Computed values

Task: estimate the PBE0 result for LiVOsSn in F-43m.
Answer: calculated minimum vertical band gap 2.033 eV

Q: What does HSEsol give for zinc-blende Si0.5Ge0.5 (biaxial ε_∥ = +0.5%, (111) plane)?
A: The calculated minimum vertical band gap is 2.386 eV.

Q: What does HSE06 hybrid DFT give for CdHgZnSe3 in Imm2?
A: The calculated minimum vertical band gap is 1.065 eV.

Q: What does HSE06 hybrid DFT give for ordered Cd0.625Hg0.375S in P3m1 (biaxial ε_∥ = -1%, (0001) plane)?
A: The calculated minimum vertical band gap is 1.222 eV, the energy relative to the unstrained structure is 1.594 meV atom⁻¹ and the average in-plane stress (tensile positive) is -0.998 GPa.

Task: estimate the HSE06 hybrid DFT result for Sr2PtSe in R-3m (on the lattice of Ba2PtSe).
Answer: calculated minimum vertical band gap 1.879 eV

Task: estimate the DD-r2SCANH+SOC result for BaMgAsBr in P4/nmm (biaxial ε_∥ = -2%, (110) plane).
Answer: calculated minimum vertical band gap 2.370 eV

Q: What does HSE06 hybrid DFT give for BaAu2SnTe2Se2 in C2?
A: The calculated minimum vertical band gap is 1.391 eV.

Experimentally, unstrained SnS (orthorhombic, Pnma) has a smallest direct gap of 1.3 eV (approximate).
Q: What does B1WC give for α-SnS (biaxial ε_∥ = -3.6%, (010) plane)?
A: The calculated minimum vertical band gap is 1.590 eV.

Task: estimate the r2SCAN meta-GGA result for AsNO in Cc (at the lattice parameters of PNO).
Answer: calculated minimum vertical band gap 4.133 eV

Q: What does evGW@r2SCAN give for YAl3C3 in P63/mmc?
A: The calculated minimum vertical band gap is 1.717 eV.

Experimentally, unstrained MgTe (F-43m) has a band gap of 3.6 eV.
Task: estimate the HSE12 result for B3 MgTe (-1% uniaxial strain parallel to [001]).
Answer: calculated minimum vertical band gap 3.504 eV

Task: estimate the DFT (PBEsol) result for RbY2InS4 in P-6m2 (biaxial ε_∥ = -1%, (11-20) plane).
Answer: calculated minimum vertical band gap 1.978 eV

Measurements on unstrained MgSiP2 (chalcopyrite, I-42d) find a band gap of 2.34 eV (UV-vis-NIR transmittance).
Q: What does M06-SX give for chalcopyrite MgSiP2 in I-42d (+3% uniaxial strain parallel to [100])?
A: The calculated minimum vertical band gap is 1.866 eV.

Q: What does r2SCAN-L give for ordered Sr0.5Ca0.5I2 in P2/m (biaxial ε_∥ = +1%, (100) plane)?
A: The calculated minimum vertical band gap is 3.959 eV.

Task: estimate the DFT (PBEsol) result for Ca2AlGaTa2O10 in C2.
Answer: calculated minimum vertical band gap 3.868 eV

Q: What does DFT (PBEsol) give for YAgHfS4 in Imma?
A: The calculated minimum vertical band gap is 0.533 eV.

Task: estimate the HSE06 hybrid DFT result for Y2SH4 in R-3m.
Answer: calculated minimum vertical band gap 2.125 eV

Q: What does HSE06+D3 give for SiSSe in C2/m?
A: The calculated minimum vertical band gap is 3.835 eV.

Task: estimate the DD-r2SCANH+SOC result for Mg2Al3InO8 in Cm (at the lattice parameters of Mg2Al3GaO8).
Answer: calculated minimum vertical band gap 7.393 eV

When CrSi2 (P6222) at ambient pressure is measured, the smallest direct gap is 0.67 eV (optical absorption).
Task: estimate the HSE06 hybrid DFT result for hexagonal CrSi2 (external pressure of 10 GPa).
Answer: calculated minimum vertical band gap 1.519 eV

Task: estimate the vdW-DF-C09 result for half-Heusler TiPdGe (biaxial ε_∥ = -0.75%, (110) plane).
Answer: calculated minimum vertical band gap 1.441 eV

Task: estimate the DD-r2SCANH result for SrCaZnAs2 in Cmc21 (biaxial ε_∥ = +1.6%, (100) plane).
Answer: calculated minimum vertical band gap 1.538 eV

Task: estimate the sX-LDA result for BeGa2SiN4 in I-42m (at the lattice parameters of BeAl2SiN4).
Answer: calculated minimum vertical band gap 4.794 eV

Q: What does HSE06 hybrid DFT give for BaNiBr6 in R-3m (remark: doubtful)?
A: The calculated minimum vertical band gap is 0.751 eV.